Calculated properties

1. Zr₆GaAl intermetallic [P6̄m2]: MACE-MPA-0 (machine-learned potential) cell volume per atom 21 A^3/atom
2. beta-silicon carbide, under biaxial strain of +2% in the (111) plane: PET-OMAD-S (machine-learned potential) cell volume per atom 11 A^3/atom [measured: unstrained SiC (F-43m): volume 10.35 Å³/atom (diffraction)]
3. ZnLi₂SiTe₄ [I4̄2m]: PBEsol cell volume per atom 28 A^3/atom
4. MgCd₃S₃Se [Pmmm], under biaxial strain of +0.75% in the (100) plane: BEEF-vdW cell volume per atom 21 A^3/atom
5. GaB₄P₅ [R3m], under biaxial strain of -1.5% in the (0001) plane: PBEsol cell volume per atom 13 A^3/atom
6. Sn5S2Te3 [R-3m]: PBEsol cell volume per atom 28 A^3/atom
7. sodium niobium tungsten oxide NaNbWO₆ [P4̄2₁m]: HSE06 cell volume per atom 12 A^3/atom
8. UO2Br [Cmcm], +1.6% uniaxial strain along [100]: vdW-DF2 cell volume per atom 23 A^3/atom [measured: unstrained UO2Br (Cmcm): volume 20.63 Å³/atom (diffraction)]
9. titanium rhodium nickel boride Ti₂Rh₄Ni₂B [I4/mmm], -1% [110] uniaxial strain: MACE-MPA-0 (machine-learned potential) cell volume per atom 13 A^3/atom
10. magnesium lead mercury selenide Mg₂PbHg₄Se₇ [R3m], at a pressure of 1 GPa: PET-OMat-S (machine-learned potential) cell volume per atom 30 A^3/atom
11. InAlB₂N₄ [I4̄2m]: B1WC cell volume per atom 9 A^3/atom
12. Fe₃Si (triiron silicide) [Fm3̄m], -2.4% [001] uniaxial strain: HSE06 (remark: doubtful) cell volume per atom 12 A^3/atom [measured: unstrained Fe3Si (Fm-3m): volume 11.34 Å³/atom (diffraction)]
13. TaB (tantalum monoboride) [Cmcm], under biaxial strain of +0.5% in the (001) plane: SOGGA cell volume per atom 11 A^3/atom [measured: unstrained TaB (Cmcm): volume 11.21 Å³/atom (diffraction)]
14. BaSrSbBr [R3m]: r2SCAN+rVV10+SOC cell volume per atom 39 A^3/atom
15. LuAuOS [Cmme]: r2SCAN cell volume per atom 17 A^3/atom
16. AgSbSn [R3̄m]: PBEsol cell volume per atom 25 A^3/atom
17. Pb₂OPo [P4/nmm]: r2SCAN cell volume per atom 28 A^3/atom
18. tantalum niobium oxide Ta₃NbO₁₀ [Cm], under biaxial strain of +0.8% in the (001) plane: HSE06 cell volume per atom 14 A^3/atom
19. TaMoCo₅Ni intermetallic [P4/mmm]: EAM (force field) cell volume per atom 12 A^3/atom
20. MoCl3 [Pm-3m], at 1 GPa: PET-OMAD-S (machine-learned potential) cell volume per atom 26 A^3/atom [measured: MoCl3 (C2/c) at ambient pressure: volume 22.32 Å³/atom (diffraction)]
21. lanthanum germanide LaGe₃ [P6₃/mmc]: OFR2 cell volume per atom 21 A^3/atom
22. cadmium zinc selenide CdZn₃Se₄ [I4̄2m]: PET-OMat-S (machine-learned potential) cell volume per atom 25 A^3/atom
23. vanadium gallium carbide V₂GaC [P6₃/mmc]: LDA cell volume per atom 11 A^3/atom
24. Sc₃HfCo₄ intermetallic [Pmmm]: MACE-MPA-0 (machine-learned potential) cell volume per atom 15 A^3/atom
25. Co₈NiPt intermetallic [P3m1]: EAM (force field) cell volume per atom 11 A^3/atom
26. TiNb₃SSe₇ [Pm]: rev-vdW-DF2 cell volume per atom 22 A^3/atom
27. Pt6InSb [P4/mmm]: r2SCAN cell volume per atom 16 A^3/atom
28. Al₄SnGeTe₂ [I4̄], +1.2% [110] uniaxial strain: HSE06 cell volume per atom 29 A^3/atom
29. HgTe (mercury telluride) [P6₃/mmc], at a pressure of 2 GPa: CHGNet 0.3.0 (machine-learned potential) (remark: doubtful: it relaxed to a cell whose proportions differ from the given one's by over 8%) cell volume per atom 35 A^3/atom [measured: HgTe (F-43m) at ambient pressure: volume 33.85 Å³/atom (diffraction)]
30. 2H-niobium disulfide, -1% [112̄0] uniaxial strain: GFN1-xTB (tight binding) (remark: doubtful: this method may have relaxed the cell to another structure than the given one) cell volume per atom 16 A^3/atom
31. Rh₃Ni₃Ru₂Al₈ intermetallic [P4/mmm], under biaxial strain of +1% in the (001) plane: r2SCAN cell volume per atom 13 A^3/atom
32. rock salt calcium oxide [Fm3̄m], +2.4% [110] uniaxial strain: HSE06 cell volume per atom 14 A^3/atom [measured: unstrained CaO (Fm-3m): volume 13.92 Å³/atom (298 K, diffraction)]